Calculated properties

magnesite (magnesium carbonate)
functional: revPBE+D3
volume per atom: 9.5 Å^3/atom
experimental value: volume 9.31 Å³/atom (297 K, diffraction)

EuCdGeS4 (Ama2)
functional: DFT-PBEsol
Eu spin magnetic moment m_s: 6.70 Bohr magnetons

zinc blende indium monoarsenide (No. 216)
functional: optB86b-vdW
elastic stiffness coefficient c33: 73.8 GPa
elastic stiffness coefficient c44: 33.7 GPa
elastic stiffness coefficient c66: 33.7 GPa
experimental value: C44 39.6 GPa (cubic ZnS structure)

La3S4 (I-43d)
functional: HSE06+D3
formation energy: -2.52 eV per atom
experimental value: formation enthalpy -401 kcal/mol (298 K)

neighborite (sodium magnesium trifluoride)
functional: DFT (LDA)
calculated band-gap energy: 7.14 eV

monoclinic zinc diarsenide
functional: MS2
volume per atom: 22.8 Å^3/atom
experimental value: volume 23.29 Å³/atom (diffraction)

anatase TiO2 (I41/amd)
functional: DFT-r2SCAN
highest Γ-point phonon frequency including LO-TO splitting: 858 1/cm

C15 Al2Ca
functional: vdW-DF3-opt2
shear modulus of a randomly oriented polycrystal: 42.5 GPa
Young's modulus (isotropic average): 103 GPa
polycrystalline Poisson's ratio ν: 0.211
elastic stiffness coefficient c11: 117 GPa
elastic stiffness coefficient c12: 30.2 GPa
elastic stiffness coefficient c13: 30.2 GPa
experimental value: Young's modulus 85.5 GPa (nanoindentation), C11 97 GPa

potassium triniobate (No. 63)
functional: BLYP
volume per atom: 16.1 Å^3/atom
experimental value: volume 14.91 Å³/atom (diffraction)

B2O10Pb4S (No. 14), using the r²SCAN-relaxed structure
functional: LC-ωPBE
calculated smallest direct gap: 9.33 eV
experimental value: band gap 4.03 eV (monoclinic)

orthorhombic beryllium silicon nitride (No. 33)
functional: BLYP
lattice constant a: 5.028 angstrom
b-axis length: 5.809 angstrom
unit-cell parameter c: 4.732 angstrom
experimental value: a = 4.977, b = 5.747, c = 4.674 Å (diffraction, on the paper's own axes)

Ge3Ti5 (No. 193)
functional: r²SCANh
volume per atom: 15.9 Å^3/atom
experimental value: volume 16.06 Å³/atom (diffraction)

NiO (Fm-3m)
functional: r²SCAN+rVV10
atomization energy per atom: 5.09 eV per atom
experimental value: cohesive energy 4.8 eV per atom

NaO3Os (No. 62)
functional: HSEsol
remark: in its own antiferromagnetic order
total magnetic moment per atom: 0.00 μB/atom

NaO6Si2V (No. 15)
functional: MS2
elastic stiffness coefficient c33: 281 GPa
elastic stiffness coefficient c44: 66.5 GPa
elastic stiffness coefficient c66: 87.0 GPa

GaS9SbSm4 (No. 41)
functional: optB86b-vdW
formation energy: -1.66 eV per atom